Computed values

crystal	symmetry	system	method	remark	result	experiment
TiPd4Al3 (11-20)	R-3m	6.5 Å film	MACE-MPA-0 (machine-learned potential)	-	surface energy 1.21 J/m²	-
MgInGaO4	Imma	-	DD-r²SCANH	-	calculated widest gap near the Fermi level 4.751 eV; calculated gap between filled and empty levels 4.751 eV	-
Mg2Rh2Al (100)	P4/mbm	12.6 Å film	hybrid DFT (HSE06)	-	density of states within about 0.2 eV of the Fermi level 0.284 states/eV per atom	-
Co6GaAl5	Cmmm	-	DFT (r2SCAN)	doubtful: the average over energy may be far from the value at the Fermi level itself, and can even change the other way	density of states within about 0.4 eV of the Fermi level 0.479 states/eV per atom	-
Co2NiGa3 (110)	P4/mmm	5.9 Å film	HISS	doubtful: it includes the strain energy of another functional's geometry	surface energy 1.93 J/m²	-
In3Sn5	Pmmm	neutral missing Sn atom (v_Sn) (site 2 of 4), 32-atom cell, In-rich	DFT (LDA)	-	defect formation energy 0.36 eV	-
Ti4FeNi	-	(110) surface slab, about 8 Å thick, with Co for the outermost Fe	hybrid DFT (HSE06)	-	calculated band gap 0.00 eV	-
ScSeS	C2/m	-	hybrid DFT (HSE06)	-	calculated band gap 0.93 eV	-
Ba2LaAu (110)	P4mm	8.3 Å film	HSEsol+SOC	-	work function 2.34 eV	-
Cu2SnCl6	-	Pd on the Cu site (Pd_Cu) in a sheet, 1 in 8	DFT (PBEsol)	doubtful: the moment doesn't fit the electron count, so bands are partly filled on this k-mesh	calculated widest gap near the Fermi level 0.553 eV; calculated gap between filled and empty levels 0.000 eV	-
W2SeTe3	P2/m	ultrathin sheet, 4 layers	r²SCAN+rVV10	-	mean electron mass 0.49 electron masses	-
ScCrO4	I41/amd	Mn on the Cr site (Mn_Cr), 1 in 6	DFT (r2SCAN)	doubtful	spin polarisation near the Fermi level 99.45 %; net spin moment of the cell 7 μB	-
Mg6In2N	Fm-3m	(111) surface, 20.4 Å film	vdW-DF3-opt1	-	density of states within about 0.2 eV of the Fermi level 0.417 states/eV per atom	-
HfZrC2	P3m1	Ti on the Zr site (Ti_Zr) (site 2 of 3), 1 in 9	DFT (r2SCAN)	-	lattice constant a 3.294 Å; lattice constant c 16.13 Å; mean distance from the doped site to its 6 nearest neighbours 2.285 Å; change in volume per atom -1.176 %	-
Ag2SiTe3	Imm2	-	SCAN	-	calculated band gap 0.00 eV	-
MoRhP	Pnma	-	DFT (r2SCAN)	-	volume 13.6 Å³ per atom	-
Ga2AlAs3	P21	neutral Ga-on-Al antisite defect (Ga_Al), 72-atom cell	DFT (LDA)	-	calculated widest gap near the Fermi level 0.712 eV; calculated gap between filled and empty levels 0.712 eV	-
WNi4	I4/m	(101) surface, 9.0 Å film	hybrid DFT (HSE06)	doubtful: it includes the strain energy of another functional's geometry	surface energy 2.97 J/m²	-
HfTa3C2As2	P3m1	neutral missing C atom (v_C) (next to 3 Hf and 3 Ta), 32-atom cell, from the pure elements	rev-vdW-DF2	doubtful: it includes the strain energy of another functional's geometry	defect formation energy 3.04 eV	-
Mg6LaCu2	P4/mmm	Cd on the Mg site (Cd_Mg) (site 2 of 3), 1 in 24	BLYP	-	density of states within about 0.4 eV of the Fermi level 0.542 states/eV per atom	-
KSnF3	P21/m	Sr on the K site (Sr_K), 1 in 6	DFT (r2SCAN)	-	substitution energy -0.99 eV	-
FeCoZn	-	(110) surface slab, about 10 Å thick, with Ni for the outermost Co	DFT (r2SCAN)	-	net moment 1.32 μB per atom	-
Hf3Sn2S2Se8	P-3m1	neutral missing Se atom (v_Se) (site 4 of 4), 45-atom cell, from the pure elements	DFT (LDA)	doubtful: it includes the strain energy of another functional's geometry	defect formation energy 3.23 eV	-
RbPb2Br5	Fmmm	In on the Pb site (In_Pb), 1 in 8	hybrid DFT (HSE06)	-	calculated widest gap near the Fermi level 1.647 eV; calculated gap between filled and empty levels 1.077 eV; net spin moment of the cell 1 μB; largest spin moment on one atom 0.406 μB	undoped RbPb2Br5 (tetragonal (NH4)Pb2Br5 type, I4/mcm): optical gap 3.36 eV (powder, 300 K, diffuse reflectance UV-Vis)
MgPd5Ag4	P4/mmm	(101) surface, 12.3 Å film	rMS-RPBEl	-	density of states within about 0.2 eV of the Fermi level 0.376 states/eV per atom	-
IrGe2	Fm-3m	neutral Ge vacancy, 24-atom cell, Ge-rich	SevenNet-l3i5 (machine-learned potential)	-	defect formation energy 1.08 eV	-
In5AlAs2Sb4	Pmm2	-	DFT (PBEsol)	-	density of states within about 0.4 eV of the Fermi level 0.428 states/eV per atom	-
InMnGaF6	P312	(11-20) surface, 10.9 Å film	DFT (r2SCAN)	-	surface energy 0.39 J/m²	-
Ti3V	Cmcm	-	WC	-	density of states within about 0.2 eV of the Fermi level 1.278 states/eV per atom	-
Pd6SnTe2	Cm	Ti on the Sn site (Ti_Sn), 1 in 4	rev-vdW-DF2	-	density of states within about 0.4 eV of the Fermi level 0.465 states/eV per atom	-
BaTeO4	P21/c	-	hybrid DFT (HSE06)	-	lattice constant a 5.968 Å; lattice constant b 5.062 Å; lattice constant c 14.81 Å; density 5.309 g/cm³; mean distance to the nearest neighbour 2.017 Å; β of the conventional cell 113.2 °	a = 5.908, b = 5.019 Å (single crystal, 295 K, single-crystal X-ray diffraction, on the paper's own axes)
Zr2TaFe	-	(110) film, about 9 Å thick	hybrid DFT (HSE06)	doubtful	work function 3.91 eV	-